DFT results

PET-OMat-S (machine-learned potential) predicts that Al3Ag2Ni [P4/mmm, No. 123] (+0.75% biaxial strain in the (001) plane) has an average volume per atom of 15.1 Å^3/atom. DFT (LDA) predicts that GeBi2S2Te2 [R3m, No. 160] (at 1 GPa) has an average volume per atom of 25.8 Å^3/atom. PET-OMat-S+D3(BJ) (machine-learned potential) predicts that ZnMgNBr [R3m, No. 160] has an average volume per atom of 14.8 Å^3/atom. Experiment gives InP (F-43m) a volume of 25.03 Å³/atom (diffraction). GFN1-xTB (tight binding) gives rock-salt InP [Fm-3m] an average volume per atom of 20.1 Å^3/atom. GFN1-xTB (tight binding) predicts that ordered In0.2Ga0.8P [I-4m2, No. 119] has an average volume per atom of 23.0 Å^3/atom. EAM (force field) gives Mo3W4 [Fmm2, No. 42] (-0.5% biaxial strain in the (001) plane) an average volume per atom of 15.7 Å^3/atom. DFT-PBE gives Zn2AgAuNa2 [P-6m2, No. 187] an average volume per atom of 19.9 Å^3/atom. DFT-PBEsol gives InAlC3N6 [R3c, No. 161] an average volume per atom of 12.3 Å^3/atom. As measured, PdTi (Pm-3m) has a volume of 16.08 Å³/atom (diffraction). DFT-r2SCAN gives B19 PdTi [Pmma, No. 51] an average volume per atom of 15.5 Å^3/atom. PET-OMat-S (machine-learned potential) gives Al3Mg5 [C2, No. 5] an average volume per atom of 20.3 Å^3/atom. PBE+D3(BJ) gives BiNbI [P3m1, No. 156] an average volume per atom of 26.7 Å^3/atom. In the lab, unstrained WS2 (P63/mmc) shows a volume of 17.68 Å³/atom (diffraction). DFT (LDA) gives WS2 [P63/mmc, No. 194] (+1.5% uniaxial strain along [1-100]) an average volume per atom of 17.0 Å^3/atom. PET-OMat-S (machine-learned potential) gives NiMo [P-6m2, No. 187] an average volume per atom of 13.4 Å^3/atom. rev-vdW-DF2 gives PbZnS2 [P4mm, No. 99] an average volume per atom of 22.7 Å^3/atom. SevenNet-0 (machine-learned potential) gives Ga2La2P2SbAs [Pmm2, No. 25] an average volume per atom of 30.6 Å^3/atom. PBE+D3(BJ) predicts that Sn3S2Se4 [P3m1, No. 156] has an average volume per atom of 24.6 Å^3/atom.